{"compound": "Si", "space_group": "#12", "method": "GW (G0W0 from PBE)", "calculated Eg (direct) [eV]": 1.002, "expt.": "Si (diamond, Fd-3m): smallest direct gap = 3.4 eV (approximate)"}
{"compound": "AlB₇P₈", "space_group": "#25", "method": "DFT (LDA)", "calculated Eg (direct) [eV]": 0.566}
{"compound": "NaYZr₂O₆", "space_group": "#38", "system": "at 1.5 GPa", "method": "HSE06@PBE", "calculated Eg (direct) [eV]": 5.389}
{"compound": "Sr₂AlNbO₆", "space_group": "#123", "system": "on the lattice of Sr2FeNbO6", "method": "DFT (LDA)", "calculated Eg (direct) [eV]": 1.234}
{"compound": "cubic SrTiO3", "space_group": "Pm-3m", "system": "-4.5% uniaxial strain along [111], other dimensions held", "method": "DFT-HSE06", "calculated Eg (direct) [eV]": 3.428, "expt.": "unstrained SrTiO3 (cubic perovskite, Pm-3m): smallest direct gap = 3.75 eV"}
{"compound": "Ta₂O₅", "space_group": "#8", "system": "+4.5% uniaxial strain along [001], other dimensions held", "method": "HSE06@PBE", "calculated Eg (direct) [eV]": 4.871, "expt.": "unstrained Ta2O5 (Amm2): band gap = 4.0 eV (powder, diffuse reflectance)"}
{"compound": "CdZnTe₂", "space_group": "#25", "system": "+0.5% biaxial strain in the (001) plane", "method": "PBE0@PBE", "calculated Eg (direct) [eV]": 2.205}
{"compound": "LaYNb₂O₈", "space_group": "#5", "system": "-1.5% uniaxial strain along [010]", "method": "HSEsol", "calculated Eg (direct) [eV]": 5.277}
{"compound": "ZrPtSe₄", "space_group": "#10", "method": "optB88-vdW", "calculated Eg (direct) [eV]": 0.596}
{"compound": "Ga6P2NAs3", "space_group": "P31m", "method": "HSE06+D3(BJ)", "calculated Eg (direct) [eV]": 0.432}
{"compound": "Ge₃Si₃N₈", "space_group": "#174", "system": "-1% biaxial strain in the (0001) plane", "method": "HSE06@PBE", "calculated Eg (direct) [eV]": 4.673}
{"compound": "B1 PbS", "method": "GW (G0W0 from PBE)", "calculated Eg (direct) [eV]": 0.739, "expt.": "smallest direct gap = 0.41 eV (rocksalt, 300 K, direct)"}